| crystal | symmetry | case | functional | remark | result | observed |
|---|---|---|---|---|---|---|
| rhombohedral LiVF3 | R-3, #148 | - | r2SCAN+rVV10 | - | magnetic moment 0.00 μB/atom | - |
| Ruddlesden–Popper K2SrTa2O7 | - | - | HSE06 | - | calculated band-gap energy 3.61 eV | optical gap = 3.8 eV (roughly, at an unstated temperature, by diffuse reflectance, on a powder) |
| orthorhombic Tl2TeSe4 | Pmn21, #31 | - | r2SCAN+rVV10 | - | formation energy from the elements -0.20 eV per atom | - |
| Cs2TiI6 | P-3m1 | - | rev-vdW-DF2 | - | volumetric mass density 4.87 g/cm3; E_hull (compound itself excluded from the hull) 20 meV/atom | - |
| orthorhombic Ba2CuReO6 | Imm2, #44 | - | r2SCAN | - | volumetric mass density 7.49 g/cm3; E_hull (compound itself excluded from the hull) -11 meV/atom; cohesive energy per atom 5.51 eV per atom | - |
| Ag2MnTeO6 | R-3 | - | PBE | - | magnetic moment 0.30 μB/atom | - |
| KHSO4·H2O | P1 | - | r2SCAN+rVV10 | - | calculated band-gap energy 6.06 eV | - |
| trigonal SrMg2Sb2 | P-3m1, #164 | - | HSE06 | - | calculated minimum direct band gap 2.18 eV | - |
| CuMnWS4 | P-42c | transition: Néel | r2SCAN linear response | - | Weiss temperature from linear-response exchange parameters 408 K; magnon bandwidth from linear-response theory 124 meV; spin-wave velocity v_sw from linear-response theory 10.5 km/s | - |
| orthorhombic CsNiF4 | Pbam, #55 | - | r2SCAN | the magnetic order is undecided | largest local moment 0.92 μ_B; magnetic polarization J 0.13 T; energy by which FM order is favored over the best competing order 0.0 meV per magnetic atom | - |
| alpha-zirconium monosilicide | - | - | PBE | - | formation energy from the elements -0.94 eV per atom | formation enthalpy = -37 kcal/mol (FeB type, 298 K) |
| tetragonal thallium monoselenide | - | - | r2SCAN+rVV10 | - | volume per atom 28.3 A^3/atom | volume = 28.02 Å³/atom (diffraction) |
| tetragonal diarsenic trioxide | P41212, #92 | - | r2SCAN+D4 | - | volumetric mass density 4.17 g/cm3; E_hull (compound itself excluded from the hull) 36 meV/atom | As2O3 (arsenolite (cubic), Fd-3m): density = 3.865 g/cm³ (298 K) |
| CsFe2F7 | Immm | - | r2SCAN+U | - | volumetric mass density 3.82 g/cm3; E_hull (compound itself excluded from the hull) 16 meV/atom | - |
| tetragonal RbMn2PPo | I4mm, #107 | - | r2SCAN | - | magnetic moment 0.00 μB/atom | - |
| rhombohedral TlFeO2 | R3, #146 | - | r2SCAN | - | largest local moment 3.54 μ_B; magnetic polarization J 0.00 T; energy by which FM order is favored over the best competing order -379 meV per magnetic atom | - |